Calculated properties

PBE gives ZrSnO4 [Cmmm] a V/N of 13 Å³/atom.

PBEsol predicts that Ge3SiO8 [P2/m] (+0.8% isotropic strain within the (010) plane) has a direction-averaged hole mass mh (harmonic mean) of 1.304 m_e, an E(ε) − E(0) of 1.308 meV/atom and a half-trace of the in-plane stress tensor (compression negative) of 3.167 GPa.

PBEsol gives SrMn2As2 [P-3m1] (+2% isotropic strain within the (0001) plane) (remark: not the ground state) a V/N of 20 Å³/atom.

In the lab, Co (Fm-3m) shows a Debye temperature of 410 K (cubic). PBE gives Co [Fm-3m] a Debye characteristic temperature from elastic data of 509.2 K.

PBEsol gives Ba2RuNbO6 [P4/mmm] a ΔHf of -2.5 eV atom⁻¹.

r2SCAN predicts that TaWTiN3 [P-62c] (remark: doubtful: it includes the strain energy of another functional's geometry) has a relative energy vs. P-6 ordering of -9.848 meV/atom.

LAK gives a free-standing 2D crystal of ZrPb3S8 an electron affinity of 6.7 eV.

LDA gives K2AgI3 [P-3m1] an average electron effective mass of 0.26 m_e.

PBEsol gives CrTaNbC3 [Amm2] (spins alternating (100) planes) a V/N of 10 Å³/atom.

vdW-DF-C09 predicts that Ta5MoN6 [P-6m2] (+1.2% isotropic strain within the (0001) plane) has a V/N of 11 Å³/atom.

PBEsol gives Sr2GaSbO6 [P4/mcc] a V/N of 12 Å³/atom.

PBE gives ZrTaSi2 [R-3m] a density of electronic states g(E) within roughly 0.2 eV on either side of the Fermi level of 0.583 states/eV per atom, a mean carrier speed at the Fermi energy of 4.270 10⁵ m/s, a Hill shear modulus of 56.82 GPa, an isotropic Young's modulus in the Voigt–Reuss–Hill (VRH) scheme of 149.5 GPa, an elastic tensor component C11 of 212.8 GPa and an elastic tensor component C12 of 76.53 GPa.

r2SCAN+D3(BJ) predicts that Ga4Al2P3As3 [P3m1] (+0.5% strain applied along the [11-20] axis) has an average electron effective mass of 0.15 m_e.

PBE+D4 gives Ga3Al2As5 [R3m] an average electron effective mass of 0.06 m_e.

PBEsol gives Ge3Si [R3m] (-2.25% biaxial strain in the (0001) plane) a unit-cell edge length a of 3.873 Å, a c lattice constant of 19.58 Å, a ρ_calc of 4.817 g cm⁻³, a mean nearest-neighbour distance of 2.388 Å, a minimum distance from Si to its nearest neighbors of 2.379 Å and a maximum distance from Si to its first-shell neighbors of 2.392 Å.

PBE gives CSi7 [I-42m] a direction-averaged hole mass mh (harmonic mean) of 0.289 m_e, a Hill shear modulus of 75.82 GPa, an isotropic Young's modulus in the Voigt–Reuss–Hill (VRH) scheme of 184.3 GPa, an elastic tensor component C11 of 183.2 GPa and an elastic tensor component C12 of 69.85 GPa.

PBE+U predicts that CaV2B2O7 [R-3c] has a V/N of 15 Å³/atom.

SevenNet-0 (machine-learned potential) gives NbW2CN2 [P3m1] a V/N of 11 Å³/atom.

PBEsol predicts that CdMgZn2Se4 [P-42m] has a direction-averaged hole mass mh (harmonic mean) of 0.260 m_e.

revTPSS predicts that Ta3RuC2 [P63/mmc] has a density of electronic states g(E) within roughly 0.4 eV on either side of the Fermi level of 0.512 states/eV per atom.

Experiment gives Cr3Si (Pm-3n) at ambient pressure a volume of 11.81 Å³/atom (diffraction). optB88-vdW predicts that A15 Cr3Si (under 16 GPa) has a V/N of 11 Å³/atom.

PBEsol gives MnFeCo3Ni3 [R-3m] (+1.5% biaxial strain in the (0001) plane) a magnetization M of 1.4 μ_B/atom.

Experimentally, unstrained K2GeF6 (P-3m1) has a volume of 14.13 Å³/atom (diffraction). PBEsol predicts that trigonal K2GeF6 (+1% strain applied along the [0001] axis) has a V/N of 14 Å³/atom.

HSE06@PBE predicts that AlGaZnO4 [Imma] has a calculated minimum direct band gap of 5.073 eV.

As measured, unstrained Nb2O5 (C2/c) has a volume of 11.91 Å³/atom (diffraction). PET-OMAD-S+D3(BJ) (machine-learned potential) predicts that Nb2O5 [P21/m] (+1.2% strain applied along the [100] axis) has a V/N of 12 Å³/atom.

LDA gives MnNBr [P-6m2] (remark: not the ground state) a maximum local spin moment of 4.116 Bohr magnetons.

PBE+D3(BJ) gives TiSn3S4Se4 [P3m1] (+1% strain applied along the [0001] axis) a unit-cell edge length a of 3.677 Å, a c lattice constant of 23.84 Å, a ρ_calc of 5.045 g cm⁻³, a mean nearest-neighbour distance of 2.599 Å, a minimum distance from Sn to its nearest neighbors of 2.582 Å and a maximum distance from Sn to its first-shell neighbors of 2.686 Å.

GW (G0W0@PBE) predicts that HfSnO4 [Cmmm] (+0.8% isotropic strain within the (100) plane) has a calculated minimum direct band gap of 3.575 eV.

GFN1-xTB (tight binding) gives GeC4Si3 [P3m1] (under 20 GPa) a direction-averaged hole mass mh (harmonic mean) of 0.978 m_e.

LDA (VWN) gives Sc5N4P [C2/m] a density of electronic states g(E) within roughly 0.2 eV on either side of the Fermi level of 0.093 states/eV per atom.

PBE+D3(BJ) gives PdTeSe [P3m1] (+1.5% isotropic strain within the (0001) plane) a V/N of 22 Å³/atom.

PBE+U predicts that Ti4Cr2Ag3O13 [C2/m] has a V/N of 12 Å³/atom.